Formula; Symmetry; System; expt.; Theory; Remark; Result
LuAl3O6; R3; -; -; optB88-vdW; -; computed direct gap Eg,dir 5.120 eV
rock-salt LaAs; Fm-3m; -2% biaxial strain in the (001) plane; -; MACE-MPA-0 (machine-learned potential); -; lowest optical phonon frequency at Γ (imaginary shown as negative) 110.6 cm^-1
TaSrSe2; P-6m2; -; -; DFT (PBE); -; "D(E) averaged from about 0.2 eV below to about 0.2 eV above EF 0.550 states/eV per atom; average band velocity magnitude at EF 3.478 10⁵ m/s"
Ni3RhAl4; Im-3m; -; -; RPBE; doubtful: it includes the strain energy of another functional's geometry; ΔHf -0.70 eV per atom
Au2Bi2SnSb; Pmm2; -; -; PW91; -; D(E) averaged from about 0.4 eV below to about 0.4 eV above EF 0.352 states/eV per atom
RhNi5Al6; P4/mmm; -; -; DFT (PBEsol); -; D(E) averaged from about 0.4 eV below to about 0.4 eV above EF 0.406 states/eV per atom
HfNb2TaC4; R3m; -; -; PET-OMat-S (machine-learned potential); -; "polycrystalline shear modulus in the Voigt-Reuss-Hill approximation 171.6 GPa; Young's modulus (Voigt–Reuss–Hill average) 426.2 GPa; C11 492.6 GPa; C12 150.3 GPa; C13 181.8 GPa; C33 463.5 GPa"
PbSnSSe; P4/mmm; -; -; PET-OMat-S (machine-learned potential); -; lowest optical phonon frequency at Γ (imaginary shown as negative) -113.0 cm^-1
B8N7Sb; Fmm2; -; -; vdW-DF-cx; doubtful; hole effective mass (harmonic mean over directions) 0.511 m_e
ordered W0.5Mo0.5; Cmmm; (001) in-plane biaxial strain of -4.5%, no out-of-plane cell relaxation; -; EAM (force field); -; "E(ε) − E(0) 150.0 meV atom⁻¹; direction-averaged in-plane stress σip (positive for tension) -37.19 GPa"
CoPt2Al; R3m; -; -; rSCAN; -; "D(E) averaged from about 0.2 eV below to about 0.2 eV above EF 0.531 states/eV per atom; average band velocity magnitude at EF 4.864 10⁵ m/s; spin polarization around the Fermi energy -7.76 %; highest spin moment of any atom 1.652 μB"
cubic barium titanate; Pm-3m; pressure: 4 GPa, initial space group: Imma; BaTiO3 (Pm-3m) at ambient pressure: volume = 12.89 Å³/atom (diffraction); SevenNet-0 (machine-learned potential); -; V/N 12.8 Å³/atom